{"compound": "m-hafnium oxide", "system": "-1.5% biaxial strain in the (100) plane", "method": "GW (G0W0@PBE)", "calculated minimum vertical band gap [eV]": 5.565, "experimental value": "unstrained HfO2 (monoclinic, P21/c): smallest direct gap 5.61 eV (powder, 300 K, diffuse reflectance)"}